DFT results

Crystal & Symmetry & Case & Theory & Remark & Calculated lowest direct bandgap [eV] & observed \\
\hline
MgRb$_{2}$HF$_{3}$ & - & (100) slab, t$_{film}$ ≈ 10 Å, surface ∥ parent {100}_tet & HSE06 & - & 4.716 & - \\
Tl$_{2}$GeF$_{6}$ & Fm-3m, cubic & - & HSE06 & - & 6.016 & - \\
AuBiTe & P213 & (001) surface, 3.4 Å film & r2SCAN & - & 1.045 & - \\
AlIn$_{4}$P$_{3}$Sb$_{2}$(100) & I-4m2, tetragonal & 4.3 Å thick & PBEsol & - & 0.851 & - \\
Sn$_{2}$Pb$_{2}$SeTe$_{3}$(010) & C2/m, monoclinic & 8.9 Å thick & HSE06 & - & 1.097 & - \\
NbTaSnO$_{6}$(010) & Cm, monoclinic & 7.7 Å thick & HSE06 & - & 3.817 & - \\
WZnO$_{4}$(001) & P2$_{1}$/c, monoclinic & 10.3 Å thick & HISS & - & 4.421 & - \\
Rb2CdSnCl6 & R-3 & (10-10) surface, 6.6 Å film & LDA & - & 2.495 & - \\
K$_{2}$FrH$_{3}$(11-20) & P-3m1, trigonal & 8.3 Å thick & MS1 & - & 2.913 & - \\
In$_{2}$Cs$_{2}$As$_{2}$O(110) & C2/m, monoclinic & 12.1 Å thick & SCAN & - & 1.198 & - \\
PtSnS$_{2}$Se$_{2}$ & C2/m, monoclinic & two-dimensional (2D) nanosheet, 2-layer & rev-vdW-DF2 & doubtful & 1.062 & - \\
CoSI & C2/m, monoclinic & - & PBEsol & - & 0.296 & - \\
Sc$_{2}$Se$_{3}$(010) & P2$_{1}$/m, monoclinic & 9.5 Å thick & HSE06 & - & 2.207 & bulk Sc2Se3 (Fddd): band gap 2.13 eV \\
SrTe(11-20) & P6$_{3}$/mmc, hexagonal & 11.5 Å thick & r2SCAN & - & 2.192 & bulk SrTe (Fm-3m): smallest direct gap 3.6 eV (optical spectroscopy) \\
CaI$_{2}$ & R-3m, rhombohedral & two-dimensional (2D) nanosheet, 4-layer & HSE06+D3 & - & 5.382 & - \\
SrCaSn & - & (110) film, about 11 Å thick, with Pb for the outermost Ca & N12-SX & - & 0.323 & - \\